Calculated properties

r²SCAN gives fluorite-type SrCl2 (No. 225) a volume of 28.5 Å³/atom. In experiments on SrCl2 (Fm-3m), the volume is 28.30 Å³/atom (diffraction).
revPBE gives CsTmZnTe3 (Cmcm) a volume of 39.0 Å³/atom. As measured, CsTmZnTe3 (Cmcm) has a volume of 34.86 Å³/atom (153 K, diffraction).
PBEsol, at 300 K with vibrations, on the crystal relaxed again in that predicts that HoMnO3 (No. 185) has a volume of 12.1 Å³/atom. In experiments on it, the volume is 12.43 Å³/atom (diffraction).
LDA predicts that Ba3V2O8 (R-3m) has a volume of 14.9 Å³/atom. When Ba3V2O8 (R-3m) is measured, the volume is 15.70 Å³/atom (diffraction).
r²SCAN+D4 predicts that tetragonal SrMoO4 has a volume of 14.5 Å³/atom. Experimentally, it has a volume of 14.59 Å³/atom (diffraction).
RPBE gives Zn2MoO4(SeO3) (No. 4) (remark: it relaxed far from the starting structure) a volume of 18.9 Å³/atom. In experiments on it, the volume is 13.87 Å³/atom (293 K, diffraction).
PBE0 gives Ba2YInTe5 (No. 36) a volume of 36.9 Å³/atom. In the lab, it shows a volume of 35.49 Å³/atom (153 K, diffraction).
PET-OMat (a learned potential that was trained on PBE), at its own relaxed structure and not DFT's gives B2 TiNi a volume of 13.6 Å³/atom. In the lab, TiNi (P21/m) shows a volume of 13.69 Å³/atom (diffraction).